DFT results

- NaGeP (space group P6_3mc): DFT (r2SCAN) V/N 21.6 Å³/atom
- La2Cu4P3 (space group I-4m2): PET-OMat-S (machine-learned potential) V/N 17.8 Å³/atom
- Sc5AgS8 (space group F-43m): N12 V/N 21.1 Å³/atom
- Hf3ZrCo4Zn4 (space group Cm): DFT-PBEsol V/N 14.6 Å³/atom
- Ba4SeTe3 (space group Cmmm): PET-OMAD-S (machine-learned potential) V/N 40.2 Å³/atom
- Mg3CdCu6Si2 (space group P3m1): MACE-MPA-0 (machine-learned potential) V/N 14.6 Å³/atom
- Pt4Ag (space group R-3m): EAM (force field) V/N 15.2 Å³/atom
- Li3Ba2TaN4 (space group C2/c): DFT-PBEsol V/N 15.1 Å³/atom
- wurtzite CdSe (space group P63mc): vdW-DF2 V/N 31.6 Å³/atom [measured: volume 28.05 Å³/atom (diffraction)]
- CaAlAsO (space group P6_3mc): hybrid DFT (HSE06) V/N 18.6 Å³/atom
- HfZr2MoC4 (space group R3m): DFT-PBEsol V/N 11.9 Å³/atom
- TiHf8 (space group P6/mmm): OFR2 V/N 21.0 Å³/atom